Calculated properties

At the DFT (r2SCAN) level, the point defect N_{O} (3-fold site) in orthorhombic ZrO2 (zirconium oxide) (Pca21, #29) (6.25% N doping) shows a lattice constant a of 5.288 Å, a lattice constant b of 5.087 Å, a lattice constant c of 5.123 Å, a mean distance from the doped site to its 3 nearest neighbours of 2.173 Å and a change in volume per atom of 0.684 %. At the DFT-PBE level, rhombohedral MoAu intermetallic (R-3m, #166) shows a lattice constant a of 4.570 Å, a lattice constant c of 2.800 Å, a density of 14.41 g/cm³, a mean distance to the nearest neighbour of 2.799 Å, a mean distance from Mo to its 8 nearest neighbours of 2.799 Å and a mean distance from Au to its 8 nearest neighbours of 2.799 Å. At the DFT-PBE level, the point defect Sr_{Ca} in tetragonal ordered Ba0.5Ca0.5NbO3 (P4mm, #99) (1 out of 4) shows a lattice constant a of 5.780 Å, a lattice constant c of 4.089 Å, a mean distance from the doped site to its 4 nearest neighbours of 2.785 Å and a change in volume per atom of 0.074 %. According to DFT-PBEsol, TiHfCN (R3m) has a lattice constant a of 3.132 Å and a lattice constant c of 30.33 Å. At the DFT-PBEsol level, Nb substituting for W in delta-WN (P-6m2) (1 in 18) shows a lattice constant a of 2.853 Å, a lattice constant c of 2.874 Å, a mean distance from the doped site to its 6 nearest neighbours of 2.199 Å and a change in volume per atom of 0.242 %. According to PBE+D3(BJ), the point defect Cl_{Se} in trigonal HfTeSe (P3m1, #156) (1 out of 9) has a lattice constant a of 3.783 Å, a lattice constant c of 6.384 Å, a mean distance from the doped site to its 3 nearest neighbours of 2.676 Å and a change in volume per atom of -0.337 %. At the rev-vdW-DF2 level, PtPdSe2S2 (Pc) shows a lattice constant a of 5.742 Å, a lattice constant b of 7.818 Å, a lattice constant c of 5.628 Å, a density of 6.882 g/cm³, a mean distance to the nearest neighbour of 2.308 Å and a β of the conventional cell of 90.08 °. According to DFT-PBEsol, the point defect Bi_{Sn} (site 1 of 2) in ottemannite Sn2S3 (6.25% Bi doping) has a lattice constant a of 8.792 Å, a lattice constant b of 3.801 Å, a lattice constant c of 13.76 Å, a mean distance from the doped site to its 6 nearest neighbours of 2.750 Å and a change in volume per atom of 0.476 %. At the DFT-PBEsol level, orthorhombic LiAg3O2 (lithium silver oxide) (Ibam, #72) shows a lattice constant a of 5.920 Å, a lattice constant b of 9.801 Å and a lattice constant c of 5.638 Å. Experimentally, it has a = 5.974, b = 9.945, c = 5.694 Å (diffraction, on the paper's own axes). According to DFT-PBEsol, the point defect In_{Al} in hexagonal CoAl intermetallic (P63/mmc, #194) (12.5% In doping) has a lattice constant a of 2.723 Å, a lattice constant c of 7.710 Å, a mean distance from the doped site to its 12 nearest neighbours of 2.646 Å and a change in volume per atom of 3.924 %. According to DFT-PBEsol, orthorhombic SrAg2 intermetallic (Imma, #74) has a lattice constant a of 4.748 Å, a lattice constant b of 7.564 Å and a lattice constant c of 8.190 Å. Experiment gives SrAg2 (Imma) a = 4.817, b = 7.71, c = 8.263 Å (diffraction, on the paper's own axes). According to DFT-PBE, Ge5Si7 (P3m1) has a lattice constant a of 3.954 Å and a lattice constant c of 19.34 Å. According to DFT-PBE, orthorhombic SrBiO2Br (Cmcm, #63) has a lattice constant a of 5.856 Å, a lattice constant b of 13.20 Å, a lattice constant c of 5.734 Å, a density of 6.123 g/cm³, a mean distance to the nearest neighbour of 2.525 Å and a mean distance from Br to its 20 nearest neighbours of 3.812 Å. In the lab, it shows a = 5.768, b = 12.825, c = 5.646 Å (diffraction, on the paper's own axes). According to DFT-PBE, Au substituting for Pb in La2PbS4 (I-42d) (1 in 4) has a lattice constant a of 8.840 Å, a lattice constant c of 8.867 Å, a mean distance from the doped site to its 8 nearest neighbours of 3.063 Å and a change in volume per atom of 1.085 %. At the DFT-PBE level, NiAgCu2 (P-3m1) shows a lattice constant a of 2.671 Å, a lattice constant c of 8.565 Å, a density of 9.214 g/cm³, a mean distance to the nearest neighbour of 2.547 Å and a shortest distance between two atoms of 2.506 Å. At the PBE+D3(BJ) level, monoclinic ordered Cd0.5Zn0.5Cl2 (C2/m, #12) shows a lattice constant a of 11.82 Å, a lattice constant b of 3.684 Å, a lattice constant c of 6.445 Å, a density of 3.851 g/cm³, a mean distance to the nearest neighbour of 2.507 Å and a β of the conventional cell of 100.9 °. According to DFT-PBEsol, the point defect Sr_{Ba} in cubic Ba2ZrPbO6 (barium zirconium lead oxide) (Fm-3m, #225) (1 out of 8) has a lattice constant a of 8.452 Å, a mean distance from the doped site to its 12 nearest neighbours of 2.960 Å and a change in volume per atom of -0.491 %. At the DFT (r2SCAN) level, ilmenite-type LiAsO3 shows a lattice constant a of 4.816 Å, a lattice constant c of 14.12 Å, a density of 4.561 g/cm³, a mean distance to the nearest neighbour of 1.858 Å and a mean distance from As to its 6 nearest neighbours of 1.840 Å. Measurements on it find a = 4.808, c = 14.21 Å (trigonal). Measurements on LiAsO3 (C2/c) find a density of 3.66 g/cm³ (single crystal, pycnometry). According to DFT-PBEsol, N substituting for O (site 10 of 10) in Ta3VO10 (Pm) (10% N) has a lattice constant a of 3.904 Å, a lattice constant b of 3.788 Å, a lattice constant c of 12.72 Å, a mean distance from the doped site to its 2 nearest neighbours of 1.976 Å and a change in volume per atom of 0.924 %. According to DFT (r2SCAN), Br substituting for Se (next to 1 Hg and 3 Mg) in MgHgSe2 (R3m) (1 in 14) has a lattice constant a of 4.333 Å, a lattice constant c of 21.06 Å, a mean distance from the doped site to its 4 nearest neighbours of 2.927 Å and a change in volume per atom of 2.429 %. At the DFT-PBE level, the point defect Mg_{Ga} (site 1 of 2) in tetragonal ordered Al0.5Ga0.5P (P-4m2, #115) (1 out of 6) shows a lattice constant a of 3.888 Å, a lattice constant c of 16.80 Å, a mean distance from the doped site to its 4 nearest neighbours of 2.511 Å and a change in volume per atom of 1.468 %. At the DFT-PBE level, N substituting for O (4-fold site) in InAl3O6 (R3) (16.7% N) shows a lattice constant a of 5.059 Å, a lattice constant c of 13.54 Å, a mean distance from the doped site to its 4 nearest neighbours of 2.039 Å and a change in volume per atom of 2.432 %. According to DFT-PBE, S substituting for N (next to 3 Ga and 1 In) in In3Ga2AlN6 (Cm) (1 in 18) has a lattice constant a of 12.56 Å, a lattice constant b of 3.410 Å, a lattice constant c of 8.181 Å, a mean distance from the doped site to its 4 nearest neighbours of 2.372 Å and a change in volume per atom of 3.735 %. According to DFT-PBEsol, hexagonal NbW2CN2 (P-6m2, #187) has a lattice constant a of 2.896 Å and a lattice constant c of 8.510 Å. According to DFT-PBEsol, In2GaSbAs2 (P3m1) has a lattice constant a of 4.309 Å, a lattice constant c of 10.63 Å, a density of 5.546 g/cm³, a mean distance to the nearest neighbour of 2.615 Å and a shortest distance between two atoms of 2.582 Å. According to DFT-PBEsol, rhombohedral ScAlO3 (scandium aluminum oxide) (R3c, #161) has a lattice constant a of 5.070 Å and a lattice constant c of 13.14 Å. At the DFT (LDA) level, rhombohedral TlPb intermetallic (R-3m, #166) shows a lattice constant a of 3.414 Å, a lattice constant c of 16.57 Å, a density of 12.26 g/cm³, a mean distance to the nearest neighbour of 3.393 Å and a shortest distance between two atoms of 3.393 Å. At the PBE+D3(BJ) level, tetradymite-type Sb2SeTe2 (R-3m) shows a lattice constant a of 4.192 Å, a lattice constant c of 29.23 Å, a density of 6.472 g/cm³, a mean distance to the nearest neighbour of 2.988 Å and a mean spacing of the layers of 9.742 Å. As measured, it has a = 4.178, c = 29.896 Å (rhombohedral tetradymite, 300 K, hexagonal setting, powder XRD). According to DFT-PBEsol, the point defect N_{C} (site 5 of 5) in trigonal W2Si3C5 (P3m1, #156) (20% N doping) has a lattice constant a of 3.047 Å, a lattice constant c of 13.76 Å, a mean distance from the doped site to its 4 nearest neighbours of 2.027 Å and a change in volume per atom of -2.116 %. According to rev-vdW-DF2, trigonal ordered WS1.5Se0.5 (P3m1, #156) has a lattice constant a of 3.202 Å and a lattice constant c of 12.57 Å. According to DFT (r2SCAN), orthorhombic TiGeO4 (Cmmm, #65) has a lattice constant a of 6.388 Å, a lattice constant b of 6.425 Å, a lattice constant c of 2.902 Å, a density of 5.144 g/cm³, a mean distance to the nearest neighbour of 1.909 Å and a shortest distance between two atoms of 1.897 Å. At the DFT-PBEsol level, S substituting for N (site 2 of 2) in beta-Ge3N4 (P63/m) (12.5% S) shows a lattice constant a of 8.425 Å, a lattice constant c of 3.187 Å, a mean distance from the doped site to its 3 nearest neighbours of 2.288 Å and a change in volume per atom of 11.47 %.